Simulation summary

| Formula | Symmetry | System | Theory | Remark | Result | expt. |
|---|---|---|---|---|---|---|
| AlInO3 | R3c | +1.6% isotropic strain within the (0001) plane | DFT (PBEsol) | - | strain normal to the (0001) plane -1.144 % | - |
| LaYS3 (lanthanum yttrium sulfide) | P3m1 | - | DFT (PBE) | - | volume 25.2 Å³ per atom | - |
| Sc2RuFeO6 | Pmm2 | - | DFT (PBEsol) | - | energy of formation -1.90 eV per atom | - |
| MnBiGaTe4 | - | sheet, on the lattice of MnBiInTe4 | DFT (PBE) | - | mean distance to the nearest neighbour 2.900 Å; height between the outermost atoms 10.47 Å; mean distance from the Ga site to its 6 nearest neighbours 3.039 Å | - |
| Mn5Si3-type pentatantalum trisilicide | - | -2% isotropic strain within the (0001) plane | PW91 | - | density of states within about 0.4 eV of the Fermi level 0.591 states/eV per atom | - |
| ZrSi2 | Fm-3m | - | DFT (PBE) | - | volume 20.8 Å³ per atom | ZrSi2 (Cmcm): volume 16.79 Å³/atom (diffraction) |
| Na2CaZnF6 | P4/mmm | - | HSE06@PBE | - | theoretical smallest direct gap 6.885 eV | - |
| Mg3P2 (trimagnesium diphosphide) | Pn-3m | +0.75% isotropic strain within the (111) plane | DFT (PBE) | - | lattice constant a 6.042 Å; density 2.031 g/cm³; mean distance to the nearest neighbour 2.607 Å; shortest distance from P to its first shell of neighbours 2.605 Å; longest distance from P to its first shell of neighbours 2.625 Å; strain normal to the (111) plane -0.424 % | unstrained Mg3P2 (Ia-3): density 2.055 g/cm³; unstrained Mg3P2 (Pn-3m): a = 5.92 Å (diffraction) |
| Si3C | P-4m2 | +1.2% isotropic strain within the (001) plane | SevenNet-0 (machine-learned potential) | doubtful: it relaxed to a cell whose proportions differ from the given one's by over 8%; without LO-TO splitting | top optical phonon 603 cm⁻¹ | - |
| Na3Mn2VO8 | P-3m1 | - | PBE+U | - | net moment 0.43 μB per atom | - |
| In5P3AsSb | R3m | - | DFT (PBEsol) | doubtful: it relaxed to a cell whose proportions differ from the given one's by over 8% | volume 27.7 Å³ per atom | - |
| Ga3P2Bi | I-4m2 | - | DFT (r2SCAN) | - | energy of formation -0.25 eV per atom | - |
| B2 CoFe | Pm-3m | -3.6% biaxial strain in the (001) plane | DFT (r2SCAN) | - | net moment 2.34 μB per atom | unstrained CoFe (Pm-3m): saturation moment per atom 2.5 μB (0 K) |
| MgZn3Se2Te2 | P3m1 | +1.6% biaxial strain in the (0001) plane | DFT (PBEsol) | - | volume 26.7 Å³ per atom | - |
| HfZr2S6 | P-3m1 | -1.2% biaxial strain in the (10-10) plane | PET-MAD-S 1.6 (machine-learned potential) | - | volume 19.1 Å³ per atom | - |
| Ag2MnO2F | P-3m1 | - | DFT (r2SCAN) | - | net moment 0.66 μB per atom | - |
| BaNi2As2 | I4/mmm | at 20 GPa | DFT (PBEsol) | - | density of states within about 0.2 eV of the Fermi level 0.544 states/eV per atom | - |
| CoCu | C2/m | +0.8% uniaxial deformation along [100] | DFT (PBE) | - | volume 11.5 Å³ per atom | - |
| Heusler Co2MnGa | Fm-3m | - | DFT (r2SCAN) | - | bulk modulus 192 GPa | - |
| ScAlO3 (scandium orthoaluminate) | Cm | - | DFT (PBEsol) | - | lattice constant a 12.52 Å; lattice constant b 3.110 Å; lattice constant c 5.913 Å; density 3.582 g/cm³; mean distance to the nearest neighbour 1.866 Å; β of the conventional cell 104.9 ° | ScAlO3 (perovskite, Pnma): density 4.28 g/cm³ |
| Ga3P2As | Imm2 | - | DFT (r2SCAN) | - | energy of formation -0.50 eV per atom | - |
| Y2VP2O2 | P-6m2 | at 2.5 GPa | DFT (r2SCAN) | - | volume 17.1 Å³ per atom | - |
| Ag2GaVTe4 | I-4 | +3% uniaxial strain along [001] | DFT (PBE) | - | largest spin moment on one atom 1.784 μB | - |
| 2H-tungsten(IV) selenide | - | -0.8% isotropic strain within the (0001) plane | HSE06@PBE | - | theoretical smallest direct gap 2.298 eV | WSe2 (P63/mmc): smallest direct gap 1.69 eV (as the energy of the A exciton, extrapolated to 0 K, by reflectance contrast spectroscopy, on a flake 20 nm thick) |
| Ba3ZrHf2O9 | P4/mmm | -3% uniaxial strain along [001] | HSE06@PBE | - | theoretical smallest direct gap 5.254 eV | - |
| BaCuAlH6 | F-43m | - | revTPSS | doubtful: it includes the strain energy of another functional's geometry | energy of formation -0.13 eV per atom | - |
| Mo3Fe3Ge2 | Pmmm | -3% uniaxial deformation along [100] | DFT (PBE) | - | volume 13.8 Å³ per atom | - |
| Ni3In3Sn2 | Pmm2 | - | optB88-vdW | - | density of states within about 0.2 eV of the Fermi level 0.533 states/eV per atom | - |
| GeSi11 | Cm | +1.2% biaxial strain in the (001) plane | HSE06@PBE | - | theoretical band gap 0.99 eV | - |
| In2GeHfO7 | Cm | - | HSE06@PBE | - | theoretical band gap 4.15 eV | - |
| GaAlPAs | Pmm2 | +1% isotropic strain within the (001) plane | GFN1-xTB (tight binding) | - | energy relative to the unstrained cell 1.297 meV/atom; mean in-plane stress, positive in tension 0.896 GPa | - |
| RuNi3N | C2/m | - | PET-OMat-S (machine-learned potential) | - | shear modulus (Hill average) 60.51 GPa; Young's modulus (Hill average) 165.6 GPa | - |